crystal	symmetry	functional	mean atomic volume [Å3/atom]	experiment
intermetallic Gd4Co3Al5	R-3m, #166	r2SCAN meta-GGA	18.7	-
lead lutetium selenide (PbLu2Se4)	P2/m, #10	r2SCAN+rVV10	28.4	-
B4O12Si3	R3, #146	DFT (PBE)	27.2	-
actinium aluminum titanium oxide (Ac2AlTiO6)	C2/m, #12	r2SCAN+U	12.3	-
bismuth aluminum oxide (BiAlO3)	R-3, #148	r2SCAN+rVV10	14.1	-
intermetallic Zr3PdPt2Sn3	P3m1, #156	r2SCAN meta-GGA	21.6	-
lithium strontium gallium arsenide (LiSrGaAs2)	I-4m2, #119	r2SCAN meta-GGA	21.6	-
Tl2MoSiF6	Fm-3m	HSE06 hybrid DFT	18.9	-
cesium titanium bromide (Cs2TiBr6)	Fm-3m, #225	DFT (PBE)	37.8	-
intermetallic Ca3La2Bi4	P-3m1, #164	r2SCAN meta-GGA	39.1	-
manganese iron cobalt silicide (Mn5Fe4Co6Si5)	I-4, #82	r2SCAN meta-GGA	10.8	-
ZrTaC2	P63/mmc	r2SCAN meta-GGA	12.0	-
Br3ClH4NP	P-1, #2	r2SCAN+D4	20.4	-
PS3Tl	Immm, #71	r2SCAN+rVV10	24.2	volume = 24.65 Å³/atom (diffraction)
BaBiBrO2	P4/mmm, #123	r2SCAN+rVV10	22.1	-
AlB3O6	C2/c, #15	DFT (PBE)	12.6	-
calcium iron oxide (Ca2Fe2O5)	P2_1/m, #11	r2SCAN+U	12.2	Ca2Fe2O5 (Pnma): volume = 12.46 Å³/atom (300 K, diffraction)
ZrMoI7	C2/m	r2SCAN+rVV10	39.9	-
intermetallic MnGaAl	P4/mmm, #123	r2SCAN meta-GGA	15.1	-
AlLaO6Te	P312, #149	r2SCAN meta-GGA	13.0	-
barium ruthenium chloride (Ba2RuCl6)	Fm-3m, #225	DFT (PBE)	25.2	-
AsGaNiO5	C2/c, #15	r2SCAN+U	11.4	-
AsEuFZn	P4/nmm, #129	r2SCAN meta-GGA	18.6	-
intermetallic Zr2NiGa8	P4/mmm, #123	r2SCAN meta-GGA	16.4	-
BaF2O2Te	P3_121, #152	DFT (PBE)	19.1	-
europium iridium germanide (EuIr2Ge2)	I4/mmm, #139	r2SCAN meta-GGA	18.3	-
MgCd2Fe3O8	C2/m	r2SCAN+U	11.8	-
lithium chromium titanium oxide (Li3Cr3TiO8)	R-3m, #166	r2SCAN meta-GGA	9.4	-
Rb2CuAuCl6	I4/mmm	r2SCAN+D3	25.8	-
cesium europium iodide (Cs2EuI4)	I4/mmm, #139	r2SCAN meta-GGA	55.4	-
intermetallic ScZrPt2	Amm2, #38	r2SCAN meta-GGA	18.8	-
Y2Fe11Si6	R-3m	r2SCAN meta-GGA	13.2	-